{"compound": "Li₂MnAlF₇", "space_group": "Imma", "method": "PBE+U", "largest spin moment on one atom [μB]": 4.680}
{"compound": "TaO2F", "space_group": "P4/mmm", "system": "-0.75% uniaxial strain along [110]", "method": "GW (G₀W₀@PBE)", "calculated band gap [eV]": 2.92, "experiment": "unstrained TaO2F (perovskite-type with empty A site, Pm-3m): band gap = 4.1 eV (powder, diffuse reflectance)"}
{"compound": "NbTa₂MoS₈", "space_group": "P6̄m2", "method": "DFT (LDA)", "volume [Å³/atom]": 17.9}
{"compound": "MnFePtCo₅", "space_group": "Pmmm", "system": "+2% axial strain along [010] at fixed cross-section", "method": "SCAN", "net magnetic moment [μB/atom]": 2.03}